WC gives rhombohedral KMg$_{4}$As$_{3}$ in R$\bar{3}$m, no. 166 a mean electron mass of 0.12 m_e. DFT-r2SCAN predicts that monoclinic Ag$_{2}$MgSnSe$_{2}$Te$_{2}$ in C2, no. 5 has a transverse speed of sound in a polycrystal of 1.569 km/s and an elastic Debye temperature of 168.8 K. Experiment gives C3H6N8 (P-1) a volume of 8.57 Å³/atom (150 K, diffraction). r²SCAN+rVV10 predicts that triclinic C$_{3}$H$_{6}$N$_{8}$ in P$\bar{1}$, no. 2 has a volume of 8.2 Å³/atom. DFT-r2SCAN gives cubic Sr$_{2}$LuFeO$_{6}$ in Fm$\bar{3}$m, no. 225 (+2% biaxial strain in the (001) plane, other dimensions held) (remark: not the ground state) a mean distance to the nearest neighbour of 2.093 Å, a shortest distance from Lu to its first shell of neighbours of 2.147 Å and a longest distance from Lu to its first shell of neighbours of 2.180 Å. DFT-PBEsol gives Ni2GeSi in P4/nmm (+3% biaxial strain in the (001) plane, other dimensions held) a mean distance to the nearest neighbour of 2.326 Å, a shortest distance from Ge to its first shell of neighbours of 2.395 Å and a longest distance from Ge to its first shell of neighbours of 2.833 Å. optPBE-vdW gives orthorhombic CoFeBi$_{2}$O$_{8}$ in Cmmm, no. 65 (+1.5% biaxial strain in the (100) plane) a density of states within about 0.4 eV of the Fermi level of 0.401 states/eV per atom and a spin polarisation near the Fermi level of -45.10 %. v2-sregTM gives rhombohedral MgTi$_{2}$C in R$\bar{3}$m, no. 166 a theoretical band gap of 0.00 eV. DFT-r2SCAN gives tetragonal HfZrTi$_{2}$Pd$_{4}$Cu$_{4}$Ga$_{4}$ in I$\bar{4}$2m, no. 121 (at 2.5 GPa) a change in volume of -1.520 %. HISS gives monoclinic CH$_{7}$N$_{7}$O$_{4}$ in Pc, no. 7 (-1% biaxial strain in the (001) plane) a theoretical band gap of 4.32 eV. TASK predicts that Sr2Hf2ZrO8 in C2/m has a mean electron mass of 1.19 m_e. r²SCAN+D4 gives monoclinic C$_{10}$H$_{4}$N$_{2}$S$_{2}$ in P2$_{1}$/c, no. 14 a hole mass (harmonic mean over directions) of 2.831 m_e. DFT (LDA) predicts that rhombohedral TlAgMnSnI$_{6}$ in R3, no. 146 has a theoretical band gap of 0.80 eV. DFT-r2SCAN gives Co3Bi in I4/mmm a density of states within about 0.2 eV of the Fermi level of 0.523 states/eV per atom, a mean Fermi velocity of 4.060 10⁵ m/s, a spin polarisation near the Fermi level of -34.92 %, a shear modulus (Hill average) of 28.33 GPa, a Young's modulus (Hill average) of 78.85 GPa and an elastic constant C11 of 193.2 GPa. DFT-r2SCAN gives tetragonal Pb$_{4}$CdS$_{4}$Te in I4/m, no. 87 (+1% uniaxial strain along [100], other dimensions held) an energy relative to the unstrained cell of 0.685 meV/atom and a uniaxial stress, positive in tension of 0.899 GPa. PET-OMat-S (machine-learned potential) predicts that trigonal AuCuIn$_{2}$Bi$_{4}$ in P3m1, no. 156 (+1% biaxial strain in the (0001) plane) has an energy relative to the unstrained cell of 0.749 meV/atom and a mean in-plane stress, positive in tension of 0.434 GPa. DFT-r2SCAN gives rhombohedral LaKSeTe in R3m, no. 160 an elastic Debye temperature of 204.2 K. TM gives Lu2Si2O7 in C2/m (at 3 GPa) a hole mass (harmonic mean over directions) of 2.617 m_e. r²SCAN+D3(BJ) gives trigonal Sn$_{3}$S$_{4}$Te$_{2}$ in P3m1, no. 156 (on the lattice of Mo3S4Te2) a theoretical band gap of 0.00 eV. DFT-r2SCAN gives rhombohedral Tl$_{4}$MnSnF$_{12}$ in R$\bar{3}$m, no. 166 (+0.5% biaxial strain in the (0001) plane) a theoretical band gap of 2.83 eV. LAK predicts that orthorhombic NbVTi$_{2}$O$_{8}$ in C222, no. 21 has a theoretical band gap of 0.00 eV. DFT-PBEsol predicts that Pb3Zn3S2Te4 in P4mm (on the lattice of Pb3Cd3S2Te4) has a reflectance at 589 nm of 56.69 %, a refractive index at 589 nm of 4.180, an extinction coefficient at 589 nm of 3.431, a refractive index at 193 nm of 1.201 and an extinction coefficient at 193 nm of 1.902. PET-OMAD-S (machine-learned potential) gives orthorhombic Sn$_{3}$Si$_{6}$C in Imm2, no. 44 (+0.5% biaxial strain in the (001) plane) a volume of 21.6 Å³/atom. PBEsol+DMFT gives orthorhombic CaV$_{2}$O$_{5}$ in Pmmn, no. 59 (remark: not the ground state) a largest lasting moment of a d shell in the paramagnet of 1.001 μB and a largest instantaneous moment of a d shell of 1.580 μB. SCAN+rVV10 gives rhombohedral Ge$_{6}$SnTe$_{8}$ in R$\bar{3}$, no. 148 (remark: doubtful: it includes the strain energy of another functional's geometry) an energy of formation of 0.02 eV/atom.